Hf2Ge (space group I4/mcm), Sb_Hf defect, substituted fraction x = 1/16
functional: DFT-r2SCAN
substitutional energy: 2.11 eV

lead hafnate (space group P-1), N_O defect (next to 3 Hf), substituted fraction x = 1/18
functional: BEEF-vdW
computed largest spacing between adjacent energy levels near the Fermi level: 2.301 eV
computed electronic gap between occupied and empty levels: 0.000 eV
measured: undoped PbHfO3 (perovskite, Pbam): band gap = 3.4 eV (optical measurement)

HfPdGa2 (1 0 0) (space group Pnma), 6.5 Å thick
functional: DFT-PBEsol
surface energy: 1.79 J/m²

RbPdF6 (space group R-3m)
functional: PET-MAD-S 1.6 (machine-learned potential)
stiffness matrix element C44: 6.32 GPa
Poisson's ratio (Hill): 0.321
polycrystalline longitudinal sound velocity: 3.061 km/s
polycrystalline transverse sound velocity: 1.571 km/s
Debye temperature from elastic wave velocities: 209.0 K

IrP2 (space group P21/c)
functional: DFT-PBEsol
volume per atom: 15.0 A^3/atom

Y6Ag4AlGa (space group C2/m)
functional: vdW-DF3-opt2
remark: doubtful: it includes the strain energy of another functional's geometry
heat of formation: -0.43 eV atom⁻¹

ScNiCu (1 1 0) (space group I4mm), 6.8 Å thick
functional: DFT-r2SCAN
surface energy: 1.33 J/m²

CaNb2Ir2 (space group I4/mmm), Ta_Nb defect, substituted fraction x = 1/10
functional: MACE-MPA-0 (machine-learned potential)
substitutional energy: -0.15 eV

BaPtN (space group P42/mmc), O_i^{0} defect, supercell of 24 atoms
functional: DFT-PBEsol
electronic density of states near the Fermi level (within about 0.4 eV): 0.322 states/eV per atom

TaWMoP3 (space group P-6m2), Ag substituting for Mo, 1 in 6
functional: SOGGA
electronic density of states near the Fermi level (within about 0.4 eV): 0.411 states/eV per atom

beta-mercury sulfide (space group F-43m), Bi_Hg defect, substituted fraction x = 1/16
functional: DFT-r2SCAN
unit-cell parameter a: 5.978 Å
⟨d_NN⟩ (dopant site, 4-fold coordination): 2.721 Å
relative change in volume per atom: 2.527 %

Y3PtIn3Sn2 (10-10) (space group P-62m), 6.5 Å thick
functional: DFT-r2SCAN
⟨d_NN⟩: 2.903 Å
distance between the top and bottom atomic planes of the slab: 4.811 Å
minimum distance between any two atoms: 2.850 Å

Cu4ZnSn (space group F-43m), Ga_Sn defect, substituted fraction x = 1/4
functional: DFT-HSE06
electronic density of states near the Fermi level (within about 0.4 eV): 0.282 states/eV per atom

Ge2PtS2Te2, Ge_Pt^{0} defect in a sheet, 35-atom cell, chemical potentials of the pure elements
functional: MACE-MPA-0 (machine-learned potential)
remark: doubtful: it relaxed to a cell whose proportions differ from the given one's by over 8%
formation enthalpy: 1.21 eV

MgGa5AlN2P5 (space group P1), mid pair
functional: PET-OMat-S (machine-learned potential)
pair binding energy (negative = bound): -0.810 eV

LaTi2Rh2 (space group I4/mmm), Ba substituting for La, 1 in 5
functional: DFT-PBEsol
electronic density of states near the Fermi level (within about 0.4 eV): 0.907 states/eV per atom

TaTiMo2Al12 (space group I4/mmm)
functional: DFT-r2SCAN
electronic density of states near the Fermi level (within about 0.4 eV): 0.341 states/eV per atom

SrCa2Au (space group Pnma)
functional: PET-MAD-S 1.6 (machine-learned potential)
volume per atom: 35.0 A^3/atom

TaPt3Ni (1 1 0) (space group C2/c), 8.5 Å thick
functional: DFT-r2SCAN
⟨d_NN⟩: 2.589 Å
distance between the top and bottom atomic planes of the slab: 7.859 Å
minimum distance between any two atoms: 2.557 Å

CaPdPtGe2 (space group P4/nmm)
functional: DFT-HSE06
remark: doubtful: it includes the strain energy of another functional's geometry
heat of formation: -0.85 eV atom⁻¹

Au4Mg2SiGeS6Se2 (space group Cm)
functional: WC
remark: doubtful: it includes the strain energy of another functional's geometry
energy of mixing ΔE_mix (reference states: Au2MgSiS3Se and Au2MgGeS3Se, both in space group Cm): 0.453 meV atom⁻¹

Ni3GeSi2, film with its surfaces parallel to the (001) planes, approximately 8 Å in thickness, {101}-oriented in the parent tetragonal frame, cobalt in place of the outermost nickel
functional: DFT-PBEsol
workfunction: 4.56 eV

Co3Al4 (space group C2/m)
functional: GAM
electronic density of states near the Fermi level (within about 0.4 eV): 0.736 states/eV per atom

Ti3PdAl2 (1 0 0) (space group Cmmm), 9.5 Å thick
functional: DFT (LDA)
workfunction: 4.25 eV

Rb5TlCl2Br4 (space group Cm)
functional: DFT-r2SCAN
heat of formation: -1.96 eV atom⁻¹

SrNi2Al9 (space group P6/mmm)
functional: WC
electronic density of states near the Fermi level (within about 0.4 eV): 0.321 states/eV per atom

Mg2Th (space group Fd-3m), Er substituting for Th, 1 in 8
functional: DFT-PBEsol
remark: doubtful
substitutional energy: -0.39 eV

TaIrSi (1 1 0) (space group Pnma), 9.7 Å thick
functional: DFT-r2SCAN
workfunction: 4.51 eV

Cd2Hg4Zn6Te9Se3 (space group Fmm2)
functional: MACE-MPA-0 (machine-learned potential)
bulk elastic modulus: 41 GPa

ordered HfS1.5Te0.5, Sb_Te defect in a sheet, substituted fraction x = 1/6
functional: DFT-r2SCAN
substitutional energy: 1.73 eV

Pd5SnTe2, V_Pd^{0} defect (10-fold site) in a sheet, supercell of 32 atoms
functional: DFT-r2SCAN
remark: doubtful
workfunction: 4.67 eV

Sn2HfF8 (space group C2/m), isolated sheet, 2L
functional: rVV10
electron affinity: 2.28 eV